First-principles data

Ga2SbTeSe3 (Cm); PET-MAD-S 1.6 (machine-learned potential); volume 28.6 Å³ per atom
tetragonal Pd-In-Zn compound PdIn3Zn4 (P4/mmm); WC; volume 18.1 Å³ per atom
tetragonal GeS (germanium(II) sulfide) (P4/nmm); rVV10; volume 21.5 Å³ per atom [experiment: GeS (Pnma): volume 20.48 Å³/atom (diffraction)]
trigonal elemental selenium (P3_121), -3% equibiaxial strain in (10-10); rev-vdW-DF2; volume 24.8 Å³ per atom [experiment: unstrained Se (P3221): volume 27.10 Å³/atom (diffraction)]